- AgWO<sub>3</sub> [#221]: r²SCAN+D3(BJ) calculated band gap 0.00 eV
- omega-phase titanium, +1% [11-20] uniaxial strain: PET-OMAD-S (machine-learned potential) volume 16.5 Å³/atom; vs expt.: unstrained Ti (P63/mmc): volume 17.66 Å³/atom (diffraction)
- Ga<sub>2</sub>AlBAs<sub>4</sub> [#6], +1.5% uniaxial deformation along [100], cell otherwise fixed: revPBE+D3(BJ) hole mass (harmonic mean over directions) 0.106 m_e
- MgSnP2 [Ima2]: PBE density 2.741 g/cm³, mean distance to the nearest neighbour 2.493 Å, lattice constant a 7.239 Å, lattice constant b 9.984 Å, lattice constant c 6.871 Å, mean distance from the P site to its first shell of neighbours 2.520 Å
- K<sub>2</sub>SnGeI<sub>6</sub> [#6]: r2SCAN formation energy -1.05 eV/atom
- InGaAl2N4 [P3m1], +0.5% uniaxial strain along [1-100]: PBEsol volume 11.9 Å³/atom
- CdZnTe2 [P3m1], +1% biaxial strain in the (0001) plane: r2SCAN energy relative to the unstrained cell 1.437 meV/atom, mean in-plane stress, positive in tension 0.818 GPa
- YNi<sub>3</sub> [#221]: PBEsol density of states within about 0.2 eV of the Fermi level 1.070 states/eV per atom, mean Fermi velocity 2.101 10⁵ m/s, spin polarisation near the Fermi level -25.72 %, shear modulus (Hill average) 59.27 GPa, Young's modulus (Hill average) 155.2 GPa, elastic constant C11 195.0 GPa
- SrTiO3 [R3m]: r2SCAN calculated smallest direct gap 2.674 eV; vs expt.: SrTiO3 (cubic perovskite): smallest direct gap 3.75 eV (Γ-Γ)
- Cu<sub>2</sub>InGaSe<sub>4</sub> [#82], +1.5% [001] uniaxial strain: vdW-DF volume 26.4 Å³/atom
- LiGaS2 [R3m]: PBE formation energy -0.85 eV/atom
- MoReS<sub>2</sub>Se<sub>2</sub> [#187], +1% isotropic strain within the (0001) plane: r²SCAN+D3(BJ) volume 18.9 Å³/atom
- HfNbTi<sub>2</sub>O<sub>8</sub> [#6], shear strain of +2.4% between the [100] and [010] directions: PBE (remark: doubtful) density of states within about 0.4 eV of the Fermi level 0.333 states/eV per atom, spin polarisation near the Fermi level 37.75 %
- HfZrSe<sub>4</sub> [#7]: LDA calculated smallest direct gap 0.859 eV
- AuCu3-type lanthanum tristannide: PBE shear modulus (Hill average) 27.17 GPa, Young's modulus (Hill average) 69.85 GPa, elastic constant C11 79.26 GPa, elastic constant C12 41.64 GPa, elastic constant C44 34.77 GPa, Poisson's ratio (Hill average) 0.285; vs expt.: Young's modulus 64 GPa (nanoindentation), C11 70.5 GPa (295 K, inelastic neutron scattering), C12 42 GPa (295 K, inelastic neutron scattering), C44 33.5 GPa (295 K, inelastic neutron scattering)
- Cs2PbPBr [Cmmm]: PET-OMAD-S (machine-learned potential) (remark: without LO-TO splitting) highest zone-center phonon frequency 169 cm-1